Simulation summary

| formula | space group | case | theory | remark | result | observed |
|---|---|---|---|---|---|---|
| ordered Cd$_{0.5}$Zn$_{0.5}$Se$_{0.5}$Te$_{0.25}$S$_{0.25}$ | P3m1 | on the lattice of Hg2Zn2Se2TeS | DFT-PBEsol | - | lowest optical phonon at the zone centre (negative if imaginary) 28.28 cm⁻¹ | - |
| Al1 B1 In1 N3 | Cmcm | - | rev-vdW-DF2 | - | volume 11 Å³ per atom | - |
| wurtzite InN | - | at 3 GPa | PBE+D3 | without LO-TO splitting | top optical phonon 559 cm⁻¹ | InN (F-43m): highest zone-centre phonon 457 cm⁻¹ (film, Raman scattering) |
| Fe1 Li1 P1 | P4/nmm | - | DFT (LDA) | - | volume 13 Å³ per atom | - |
| PtNi3GeSi3 | Pm | - | SevenNet-l3i5 (machine-learned potential) | - | energy of formation -0.5 eV per atom | - |
| Ga1 Li1 O2 | P4mm | - | PBE+D3(BJ) | doubtful | volume 13 Å³ per atom | Ga1 Li1 O2 (Pna21): volume 10.75 Å³/atom (diffraction) |
| Nb2O5 | Pmm2 | +0.8% biaxial strain in the (010) plane | DFT-PBE | - | theoretical smallest direct gap 2.036 eV | unstrained Nb2O5 (orthorhombic, Pbam): band gap 3.5 eV |
| Cu | Fm$\bar{3}$m | - | PET-OMat-S (machine-learned potential) | - | shear modulus (Hill average) 48.91 GPa; Young's modulus (Hill average) 131.9 GPa; elastic constant C11 177.8 GPa; elastic constant C12 128.9 GPa; elastic constant C44 77.50 GPa | shear modulus 45 GPa (fcc), Young's modulus 125 GPa (annealed), C11 168 GPa (fcc, single crystal, 298 K), C12 121 GPa (fcc, single crystal), C44 75.1 GPa (fcc, single crystal, 298 K) |
| HfNbC2 | P4/mmm | +0.8% biaxial strain in the (100) plane | WC | - | density of states within about 0.2 eV of the Fermi level 0.310 states/eV per atom; mean Fermi velocity 6.906 10⁵ m/s | - |
| ordered Ba$_{0.5}$Sr$_{0.5}$TiO$_3$ | R3m | -2% biaxial strain in the (0001) plane | DFT-PBEsol | - | lattice constant a 5.473 Å; lattice constant c 13.85 Å; density 5.780 g/cm³; mean distance to the nearest neighbour 2.069 Å; shortest distance from Ti to its first shell of neighbours 1.904 Å; longest distance from Ti to its first shell of neighbours 2.012 Å | - |
| As5 Ga5 In1 P1 | Cm | -1.5% biaxial strain in the (010) plane | MACE-MPA-0+D3(BJ) (machine-learned potential) | - | energy relative to the unstrained cell 4.589 meV/atom; mean in-plane stress, positive in tension -2.091 GPa | - |
| half-Heusler PdMnSb | - | - | DFT-PBE | - | density 7.823 g/cm³; mean distance to the nearest neighbour 2.692 Å; lattice constant a 6.218 Å; mean distance from the Pd site to its 8 nearest neighbours 2.692 Å | a = 6.285 Å |
| Cs2Na2PBr | P4mm | - | DFT-PBEsol | - | theoretical smallest direct gap 0.345 eV | - |
| SiSn | P63mc | started as P63mc (form 1) | GFN1-xTB (tight binding) | - | volume 28 Å³ per atom | - |
| C1 N3 Ti4 | Pmmm | +3% biaxial strain in the (001) plane | DFT-PBE | - | density of states within about 0.2 eV of the Fermi level 0.389 states/eV per atom | - |
| InB3N4 | Imm2 | - | PBE+D3(BJ) | - | density 3.699 g/cm³; mean distance to the nearest neighbour 1.526 Å; lattice constant a 2.688 Å; lattice constant b 13.28 Å; lattice constant c 5.113 Å; mean distance from the In site to its 3 nearest neighbours 1.885 Å | - |
| InGa2AlSb4 | Pmm2 | -2.25% biaxial strain in the (100) plane | SevenNet-0 (machine-learned potential) | - | energy relative to the unstrained cell 6.103 meV/atom; mean in-plane stress, positive in tension -1.374 GPa | - |
| Ge1 In2 O7 Si1 | Cm | -3% biaxial strain in the (001) plane | PBE+D3 | - | hole mass (harmonic mean over directions) 1.808 m_e | - |
| Al2 Ni1 Ru1 | P4mm | +1.5% uniaxial strain along [001] | DFT (LDA) | - | volume 12 Å³ per atom | - |
| Al1 Lu1 O3 | C2/m | - | r2SCAN+rVV10 | doubtful: it includes the strain energy of another functional's geometry | energy of formation -3.6 eV per atom | - |
| Mg1 S3 Zn2 | Cm | Cm order | PET-OMat-S (machine-learned potential) | - | energy relative to the Imm2 order 2.604 meV/atom | - |
| AgCrS2 | R3m | -4.5% biaxial strain in the (0001) plane | DFT-PBEsol | - | net moment 0.7 μB per atom | - |
| 3C-SiC | F$\bar{4}$3m | -3% biaxial strain in the (111) plane | DFT-PBE | - | lattice constant a 4.300 Å; density 3.352 g/cm³; mean distance to the nearest neighbour 1.854 Å; shortest distance from C to its first shell of neighbours 1.854 Å; longest distance from C to its first shell of neighbours 1.888 Å; strain normal to the (111) plane 0.635 % | unstrained SiC (3C, F-43m): density 3.2 g/cm³ (300 K); unstrained SiC (β zincblende, F-43m): a = 4.359 Å (high-purity) |
| ordered Ba$_{0.5}$Sr$_{0.5}$ZrO$_3$ | P4/mmm | -0.8% uniaxial strain along [100] | DFT-PBE | doubtful | hole mass (harmonic mean over directions) 1.192 m_e | - |